Simulation summary

Q: What does HSE06 hybrid DFT give for AlAsGaSb(11$\bar{2}$0) surface in P3m1 (4.2 Å film)?
A: The computed smallest direct gap is 2.331 eV.

Task: estimate the PBE+D3(BJ) result for monoclinic Cu$_{2}$S$_{3}$Sn(010) surface (17.4 Å film) (remark: doubtful: the gap is so narrow that the bands may be crossed or inverted).
Answer: computed smallest direct gap 0.025 eV

Task: estimate the DFT-LDA result for an ultrathin sheet of BN in P$\bar{6}$m2 (2 layers).
Answer: computed smallest direct gap 4.363 eV
As measured, BN (hexagonal (h-BN), P63/mmc) has a smallest direct gap of 6.45 eV (film, doped, 300 K, photocurrent excitation spectroscopy).

Task: estimate the PBE0@PBE result for BeCdSSe(11$\bar{2}$0) surface in R3m (5.8 Å film).
Answer: computed smallest direct gap 3.949 eV